Simulation summary

yuanjiangite (SnAu) by DFT-r2SCAN → cell length a 4.353 Å, c-axis lattice parameter 5.609 Å, mass per unit volume 11.39 g/cc, mean distance to the closest neighbouring atom 2.841 Å, mean interatomic distance between tin and its 6 nearest neighbouring atoms 2.878 Å [experimental value: a = 4.328 Å (NiAs type), density = 11.6 g/cm³ (NiAs type)]
TiCu3 in Pmmn, #59 by DFT-r2SCAN → cell length a 4.270 Å, lattice parameter b 5.387 Å, c-axis lattice parameter 4.383 Å, mass per unit volume 7.858 g/cc, mean distance to the closest neighbouring atom 2.517 Å, mean interatomic distance between titanium and its 12 nearest neighbouring atoms 2.620 Å
SnNiN2 in I-42d, #122 by DFT-r2SCAN → cell length a 4.627 Å, c-axis lattice parameter 9.539 Å, mass per unit volume 6.680 g/cc, mean distance to the closest neighbouring atom 1.987 Å, mean interatomic distance between nickel and its 4 nearest neighbouring atoms 1.947 Å
CaLiGa3 in I-4m2 by DFT-r2SCAN → cell length a 4.202 Å, c-axis lattice parameter 10.97 Å, mass per unit volume 4.393 g/cc, mean distance to the closest neighbouring atom 2.669 Å, mean interatomic distance between lithium and its 4 nearest neighbouring atoms 2.583 Å
PtAg3 in Pm-3m by DFT-r2SCAN → cell length a 4.055 Å, mass per unit volume 12.91 g/cc, mean distance to the closest neighbouring atom 2.868 Å, mean interatomic distance between silver and its 12 nearest neighbouring atoms 2.868 Å
Pd3TaMg2 in P4/mmm, #123 by DFT-r2SCAN (remark: doubtful: the k-mesh, or the interpolation on it, may be too coarse) → cell length a 2.924 Å, c-axis lattice parameter 11.04 Å
tetragonal Mo2B in I4/mcm by DFT-r2SCAN → cell length a 5.538 Å, c-axis lattice parameter 4.751 Å, mass per unit volume 9.242 g/cc, mean distance to the closest neighbouring atom 2.375 Å, mean interatomic distance between molybdenum and its 15 nearest neighbouring atoms 2.752 Å [experimental value: a = 5.547, c = 4.739 Å (C16), density = 9.31 g/cm³ (tetragonal, theoretical density)]
1T-germanium diiodide by r2SCAN+rVV10 → cell length a 4.226 Å, c-axis lattice parameter 6.905 Å, mass per unit volume 5.076 g/cc, mean distance to the closest neighbouring atom 3.002 Å, mean interatomic distance between iodine and its 3 nearest neighbouring atoms 3.002 Å [experimental value: a = 4.249 Å (CdI2 type)]
GaZnNi2Pd2Hf2 in P-4m2, #115, (1,1) superlattice by DFT-r2SCAN (remark: doubtful: the k-mesh, or the interpolation on it, may be too coarse) → cell length a 4.395 Å, c-axis lattice parameter 6.172 Å
ZnPdPtSc in I-4m2, #119 by DFT-r2SCAN → cell length a 4.129 Å, c-axis lattice parameter 7.360 Å, mass per unit volume 10.90 g/cc, mean distance to the closest neighbouring atom 2.766 Å, mean interatomic distance between zinc and its 12 nearest neighbouring atoms 2.817 Å
Te2As2S, 2D form, double layer, interlayer rotation 180°, Te at the S top site by HSE06+D3 → cell length a 3.867 Å, mean distance to the closest neighbouring atom 2.734 Å, out-of-plane distance between the outermost atoms 16.08 Å, centre-to-centre interlayer spacing 9.745 Å
Ti2Sn in P63/mmc by DFT-r2SCAN → cell length a 4.734 Å, c-axis lattice parameter 5.624 Å, mass per unit volume 6.525 g/cc, mean distance to the closest neighbouring atom 2.759 Å, mean interatomic distance between tin and its 11 nearest neighbouring atoms 2.933 Å [experimental value: a = 4.65 Å (hP6)]
NbPt2 in Immm by DFT-r2SCAN → cell length a 2.809 Å, lattice parameter b 3.969 Å, c-axis lattice parameter 8.526 Å, mass per unit volume 16.88 g/cc, mean distance to the closest neighbouring atom 2.803 Å, mean interatomic distance between platinum and its 12 nearest neighbouring atoms 2.821 Å [experimental value: a = 2.801, b = 3.951, c = 8.459 Å (diffraction, on the paper's own axes)]
MnIrPt2 in P4/mmm by DFT-PBEsol (remark: not the ground state) → cell length a 3.813 Å, c-axis lattice parameter 3.887 Å, mass per unit volume 18.72 g/cc, mean distance to the closest neighbouring atom 2.697 Å, mean interatomic distance between iridium and its 12 nearest neighbouring atoms 2.714 Å
RuK2I6 in Fm-3m, #225 by DFT-PBEsol → cell length a 10.93 Å, mass per unit volume 4.782 g/cc, mean distance to the closest neighbouring atom 2.935 Å, mean interatomic distance between potassium and its 12 nearest neighbouring atoms 3.866 Å
4H-ZnS in P63mc by DFT-r2SCAN → cell length a 3.808 Å, c-axis lattice parameter 12.46 Å, mass per unit volume 4.137 g/cc, mean distance to the closest neighbouring atom 2.333 Å, mean interatomic distance between sulfur and its 4 nearest neighbouring atoms 2.333 Å [experimental value: a = 3.82, c = 12.48 Å (4H); ZnS (phase not stated): density = 4.08 g/cm³]
Ba4GeP in P4/mmm by DFT-r2SCAN → cell length a 5.558 Å, c-axis lattice parameter 7.837 Å, mass per unit volume 4.478 g/cc, mean distance to the closest neighbouring atom 3.381 Å, mean interatomic distance between germanium and its 8 nearest neighbouring atoms 3.431 Å
Sc4AuAg2Cd in R-3m by DFT-r2SCAN → cell length a 4.855 Å, c-axis lattice parameter 23.77 Å, mass per unit volume 7.238 g/cc, mean distance to the closest neighbouring atom 2.903 Å, mean interatomic distance between silver and its 14 nearest neighbouring atoms 3.175 Å
RbGdSeS in P2/m by DFT-PBEsol → cell length a 7.171 Å, lattice parameter b 4.142 Å, c-axis lattice parameter 8.087 Å, mass per unit volume 5.121 g/cc, mean distance to the closest neighbouring atom 2.935 Å, lattice angle β of the conventional cell 107.2 deg
Sr3NBi in P63/mmc by DFT-r2SCAN → cell length a 7.335 Å, c-axis lattice parameter 6.385 Å, mass per unit volume 5.424 g/cc, mean distance to the closest neighbouring atom 2.754 Å, mean interatomic distance between strontium and its 2 nearest neighbouring atoms 2.524 Å
Ga2ZnCoSc4 in R-3m, #166 by DFT-PBEsol → cell length a 4.612 Å, c-axis lattice parameter 22.46 Å, mass per unit volume 5.341 g/cc, mean distance to the closest neighbouring atom 2.760 Å, mean interatomic distance between gallium and its 14 nearest neighbouring atoms 3.007 Å
C54 titanium disilicide in Fddd, #70 by DFT-r2SCAN → cell length a 4.776 Å, lattice parameter b 8.226 Å, c-axis lattice parameter 8.528 Å, mass per unit volume 4.125 g/cc, mean distance to the closest neighbouring atom 2.529 Å, mean interatomic distance between titanium and its 10 nearest neighbouring atoms 2.669 Å [experimental value: a = 4.8, b = 8.268, c = 8.552 Å (diffraction, on the paper's own axes), density = 4.12 g/cm³ (C54, calculated from lattice constants, X-ray)]
Ni3CoFe in R3m, #160 by DFT-PBEsol → cell length a 2.454 Å, c-axis lattice parameter 30.25 Å, mass per unit volume 9.184 g/cc, mean distance to the closest neighbouring atom 2.448 Å, mean interatomic distance between nickel and its 12 nearest neighbouring atoms 2.460 Å
GeBiSe in C2/m by r2SCAN+D3(BJ) → cell length a 11.69 Å, lattice parameter b 4.290 Å, c-axis lattice parameter 7.097 Å, mass per unit volume 6.732 g/cc, mean distance to the closest neighbouring atom 2.521 Å, lattice angle β of the conventional cell 90.14 deg
Ni3PtFe2 in P4/mmm, #123 by DFT-PBEsol → cell length a 2.565 Å, c-axis lattice parameter 10.58 Å, mass per unit volume 11.52 g/cc, mean distance to the closest neighbouring atom 2.493 Å, mean interatomic distance between iron and its 12 nearest neighbouring atoms 2.508 Å
InNiCoMg in F-43m, #216 by DFT-PBEsol → cell length a 6.069 Å, mass per unit volume 7.629 g/cc, mean distance to the closest neighbouring atom 2.628 Å, mean interatomic distance between magnesium and its 8 nearest neighbouring atoms 2.628 Å
Al3RuLa in Pm-3m, #221 by DFT-r2SCAN → cell length a 4.709 Å, mass per unit volume 5.102 g/cc, mean distance to the closest neighbouring atom 2.550 Å, mean interatomic distance between ruthenium and its 6 nearest neighbouring atoms 2.355 Å
TiWMoCo in Imm2 by DFT-PBEsol → cell length a 3.130 Å, lattice parameter b 4.252 Å, c-axis lattice parameter 8.575 Å, mass per unit volume 11.25 g/cc, mean distance to the closest neighbouring atom 2.636 Å, mean interatomic distance between tungsten and its 14 nearest neighbouring atoms 2.822 Å
Cu3Au-type Ir3Nb by DFT-r2SCAN → cell length a 3.904 Å, mass per unit volume 18.69 g/cc, mean distance to the closest neighbouring atom 2.761 Å, mean interatomic distance between iridium and its 12 nearest neighbouring atoms 2.761 Å [experimental value: a = 3.893 Å (diffraction), density = 18.8 g/cm³ (L12)]
cubic calcium metasilicate perovskite by DFT-HSE06 → cell length a 3.567 Å, mass per unit volume 4.249 g/cc, mean distance to the closest neighbouring atom 1.931 Å, mean interatomic distance between calcium and its 12 nearest neighbouring atoms 2.522 Å [experimental value: density = 4.258 g/cm³ (cubic perovskite, high-pressure phase, zero-pressure value from Birch-Murnaghan fit, diamond-anvil X-ray diffraction)]
Ni in Fm-3m by DFT-PBEsol → cell length a 3.463 Å, mass per unit volume 9.387 g/cc, mean distance to the closest neighbouring atom 2.449 Å, mean interatomic distance between nickel and its 12 nearest neighbouring atoms 2.449 Å [experimental value: a = 3.518 Å (fcc), density = 8.902 g/cm³ (at STP)]
Pt2NiGa in I4/mmm by DFT-PBEsol → cell length a 3.917 Å, c-axis lattice parameter 7.057 Å, mass per unit volume 15.90 g/cc, mean distance to the closest neighbouring atom 2.636 Å, mean interatomic distance between platinum and its 12 nearest neighbouring atoms 2.681 Å